| Crystal | Space group | System | Method | Remark | Result | experiment |
|---|---|---|---|---|---|---|
| HfCoGe | Pnma | - | r2SCAN | - | E_f -0.64 eV/atom | - |
| SrRu₂Ga₅ | Immm | - | CHGNet 0.3.0 (machine-learned potential) | doubtful: it relaxed to a cell whose proportions differ from the given one's by over 8% | volume 19.3 Å^3/atom | - |
| Mn3Co2Ni7 | Pmmm | -2.25% uniaxial strain along [100], other dimensions held | PBEsol | - | avg. NN distance r_NN 2.431 Å; minimum distance from Co to its nearest neighbors 2.421 Å; longest Co bond length in the first coordination shell 2.481 Å | - |
| MnVSe₃ | P2₁/m | +0.75% equibiaxial strain in (001) | HSE06 | - | theoretical band gap 0.00 eV | - |
| Hg3ZnTe4 | R3m | - | GAM | - | theoretical band gap 0.00 eV | - |
| RbKNaP | P6₃mc | - | PBEsol | - | elastic stiffness constant C13 10.25 GPa; elastic stiffness constant C33 21.91 GPa; elastic stiffness constant C44 10.23 GPa; ν_VRH 0.250; polycrystalline longitudinal sound velocity 3.601 km/s; transverse sound velocity v_t of the polycrystalline aggregate 2.078 km/s | - |
| Ge₂SnSSe₂ | C2 | - | PET-OMAD-S (machine-learned potential) | - | volume 22.6 Å^3/atom | - |
| ZrNb₂Mn₃ | I4/mmm | - | BEEF-vdW | - | magnetic moment per atom 0.03 μB per atom | - |
| TiPt₂Al₄ | R3̄m | under biaxial strain of +1.5% in the (112̄0) plane, other dimensions fixed | r2SCAN | - | magnetic moment per atom 0.14 μB per atom | - |
| LaRhPtSi2 | P4/nmm | - | vdW-DF2 | - | volume 19.5 Å^3/atom | - |
| Y₃P₂Bi | P3̄m1 | - | PET-OMat-S (machine-learned potential) | - | elastic stiffness constant C44 48.43 GPa; ν_VRH 0.305; polycrystalline longitudinal sound velocity 4.385 km/s; transverse sound velocity v_t of the polycrystalline aggregate 2.321 km/s; Debye temperature Θ_D from the average sound velocity 262.9 K | - |
| Co₃Cu₇ | C2/m | - | WC | doubtful: it includes the strain energy of another functional's geometry | E_f 0.17 eV/atom | - |
| CoNi₂Cu₃Sn₆ | P3m1 | - | PBEsol | - | volume 17.4 Å^3/atom | - |
| ZnRh₇ | Fm3̄m | - | r2SCAN | doubtful | density of states within about 0.2 eV of the Fermi energy 1.117 states/eV per atom | - |
| modified spinel dimagnesium silicate | - | - | PBEsol | - | volume 9.7 Å^3/atom | volume = 9.61 Å³/atom (diffraction) |
| r-TiAl₂ | - | +0.75% equibiaxial strain in (001) | EAM (force field) | - | strain-induced change in total energy 0.928 meV atom⁻¹; mean in-plane stress (negative in compression) 1.164 GPa | - |
| CaV2O5 | Pmmn | - | r2SCAN | not the ground state | largest atomic spin magnetic moment 1.005 μ_B | - |
| Zr₄O₄TeS₃ | I4mm | - | LDA | - | CBM effective mass 0.39 m_e | - |
| CoAl₄Cu₃ | P3m1 | - | PBEsol+DMFT | - | long-time d-shell moment in the paramagnet (maximum over sites) 0.353 μ_B; largest equal-time local magnetic moment of any d shell 1.387 μ_B; quasiparticle mass enhancement 1/Z 1.446 | - |
| In₅AlN₄P₂ | P3m1 | - | PET-OMat-S (machine-learned potential) | - | K_0 91 GPa | - |
| SrPd2In | Pmma | -1% biaxial strain in the (001) plane | rMS-RPBEl | - | density of states within about 0.2 eV of the Fermi energy 0.410 states/eV per atom | - |
| 1T-palladium ditelluride | - | shear strain of +2.25% between the [0001] and [11̄00] directions | r2SCAN | - | avg. NN distance r_NN 2.708 Å; minimum distance from Te to its nearest neighbors 2.708 Å; longest Te bond length in the first coordination shell 2.726 Å | - |
| AsCl5 | P21/c | - | r2SCAN+D3(BJ) | - | volume 26.6 Å^3/atom | - |
| TaAg₈ | I4/mmm | at a pressure of 6 GPa | GFN1-xTB (tight binding) | - | volume 17.6 Å^3/atom | - |
| PdCu4 | Immm | - | r2SCAN+SOC | - | theoretical band gap 0.00 eV | - |
| Hf₂SnO | Cc | - | MACE-MPA-0 (machine-learned potential) | - | K_0 115 GPa | - |
| FeIr₃Ni₂ | Cmmm | in the unit cell of FeCo₃Ni₂ | PBEsol+DMFT | - | theoretical band gap 0.00 eV | - |
| Au₅AgSb | P4/mmm | -1.5% equibiaxial strain in (100) | vdW-DF | - | volume 21.3 Å^3/atom | - |
| V₄O₉ | Pnma | +1.5% strain applied along the [010] axis | r2SCAN | - | longest O bond length in the first coordination shell 2.000 Å; strain averaged over the two transverse directions -0.777 % | - |
| Ba3Sr2V5O14 | P1 | - | PBE+U | - | a-axis length 5.800 Å; lattice constant b 5.808 Å; unit cell dimension c 11.95 Å | - |
| Hf₄Fe₄Cu₂Rh₂AlIn₃ | Fmm2 | +0.5% equibiaxial strain in (001) | HSE06 | - | density of states within about 0.4 eV of the Fermi energy 0.257 states/eV per atom; electron spin polarization in an energy window around E_F 10.81 %; largest atomic spin magnetic moment 2.758 μ_B | - |
| Zr₄MoN₄ | I4/m | - | vdW-DF3-opt2 | - | theoretical band gap 0.00 eV | - |